{"formula": "antiperovskite Mn3GaC", "sg": "Pm-3m", "xc": "GGA-PBE", "magnetic moment [Bohr magnetons per atom]": 0.82, "experiment": "saturation moment per atom = 0.6622 μB (powder, in a saturating field, 4.2 K, high-field magnetisation)"}
{"formula": "Co2ZrSnH6", "sg": "Amm2", "case": "no spin", "xc": "optB86b-vdW", "remark": "doubtful: it includes the strain energy of another functional's geometry", "ΔE vs. the FM-initialized calculation [meV per Co atom]": -0.19}
{"formula": "In₃GaN₄", "sg": "Pm, No. 6", "xc": "LDA", "V/N [A^3/atom]": 14.2}
{"formula": "Ir₂Cu", "sg": "I4/mcm, No. 140", "case": "+2% biaxial strain in the (001) plane, other dimensions held", "xc": "PET-OMAD-S (machine-learned potential)", "ΔE vs. the undeformed cell [meV per atom]": 18.18, "mean biaxial stress (tension positive) [GPa]": 10.35}
{"formula": "HgB₂TiO₆", "sg": "R3̄, No. 148", "case": "+1.5% biaxial strain in the (0001) plane", "xc": "GGA-PBEsol", "strain along the (0001) plane normal [%]": -1.980}
{"formula": "dicobalt arsenide", "sg": "P4/nmm, No. 129", "xc": "WC", "N(E) within ~0.2 eV of E_F [states/eV per atom]": 1.272, "DOS spin polarization near E_F [%]": -56.61, "max. atomic spin moment m_s [μ_B]": 0.557}
{"formula": "In3GaSe2S2", "sg": "P3m1", "case": "-1.5% biaxial strain in the (0001) plane", "xc": "PET-OMat-S+D3(BJ) (machine-learned potential)", "ΔE vs. the undeformed cell [meV per atom]": 3.238, "mean biaxial stress (tension positive) [GPa]": -1.361}
{"formula": "Ga₃AlP₄", "sg": "R3m, No. 160", "xc": "GGA-PBEsol", "computed energy band gap [eV]": 1.45}